crystal & symmetry & case & theory & remark & result & measured \\
\hline
Cu2Al & Fm-3m & on the lattice of Au2Al & HISS & - & theoretical band gap E$_g$ 0.0 eV & - \\
CsRbLi$_2$TiSe$_4$ & P2, #3 & - & PET-OMAD-S+D3(BJ) (machine-learned potential) & - & formation energy from the elements -1.3 eV atom⁻¹ & - \\
ZnGaAlS$_2$O$_2$ & C2, #5 & +1% biaxial strain in the (001) plane & MACE-MPA-0 (machine-learned potential) & - & E(ε) − E(0) 1.541 meV atom⁻¹; mean in-plane stress (negative in compression) 1.431 GPa & - \\
BaSrAuSb & F$\bar{4}$3m, #216 & - & MS2 & - & formation energy from the elements -0.9 eV atom⁻¹ & - \\
WC-type niobium nitride & P$\bar{6}$m2, #187 & - & PET-OMAD-S (machine-learned potential) & - & Hill shear modulus 186.9 GPa; VRH Young's modulus 463.0 GPa; stiffness matrix element C11 511.3 GPa; stiffness matrix element C12 173.3 GPa; stiffness matrix element C13 156.0 GPa; stiffness matrix element C33 679.9 GPa & NbN (hexagonal epsilon, P63/mmc): Young's modulus 510 GPa (ceramic, 300 K, ultrasonic measurements); NbN (hexagonal epsilon-NbN, P63/mmc): shear modulus 200.5 GPa (ceramic, 300 K, ultrasonic interferometry) \\
KTlSn$_2$Br$_6$ & R3, #146 & - & vdW-DF-cx & doubtful: it relaxed to a cell whose proportions differ from the given one's by over 8% & formation energy from the elements -1.3 eV atom⁻¹ & - \\
Ga$_7$P$_2$N$_2$Sb$_3$ & R3m, #160 & - & PBEsol & - & near-Fermi-level density of states (DOS, window half-width ≈ 0.4 eV) 0.151 states/eV per atom & - \\
Ag$_2$NaIrH$_6$ & Fm$\bar{3}$m, #225 & - & r2SCAN & - & harmonic average of the effective mass of holes over crystal directions 1.002 m_e; largest normal-mode wavenumber at the simulation cell's Brillouin-zone center 2323 1/cm & - \\